First-principles data

formula	space group	system	method	remark	result	experimental value
Co<sub>2</sub>B (dicobalt boride)	I4/mcm, no. 140	at 8 GPa	HSE12s	doubtful: it relaxed to a cell whose proportions differ from the given one's by over 8%	electronic density of states near the Fermi level (within about 0.2 eV) 0.221 states/eV per atom; electron spin polarization in an energy window around E<sub>F</sub> -23.35 %; highest spin moment of any atom 1.997 Bohr magnetons	Co2B (tetragonal CuAl2-type, I4/mcm) at ambient pressure: ordered moment = 0.8 μB (for Co)
YScAs	P4/nmm, no. 129	-	PBEsol	-	electronic density of states near the Fermi level (within about 0.2 eV) 0.768 states/eV per atom; polycrystalline shear modulus in the Voigt-Reuss-Hill approximation 59.15 GPa; isotropic Young's modulus in the Voigt–Reuss–Hill (VRH) scheme 144.4 GPa; elastic stiffness coefficient c<sub>11</sub> 148.4 GPa; elastic stiffness coefficient c<sub>12</sub> 61.93 GPa; elastic stiffness coefficient c<sub>13</sub> 42.78 GPa	-
Sr<sub>2</sub>RuCdO<sub>6</sub>	C2/m, no. 12	-	r2SCAN	-	electronic density of states near the Fermi level (within about 0.2 eV) 0.487 states/eV per atom; electron spin polarization in an energy window around E<sub>F</sub> 100 %; highest spin moment of any atom 1.227 Bohr magnetons	-
TaTi<sub>2</sub>W<sub>2</sub>Mo	Amm2, no. 38	-	r2SCAN	-	electronic density of states near the Fermi level (within about 0.2 eV) 0.979 states/eV per atom; Drude ħω_p (rms average over x, y and z) 5.344 eV; mean ρ<sub>0</sub> × λ over crystal directions 8.164 10⁻¹⁶ Ω m²	-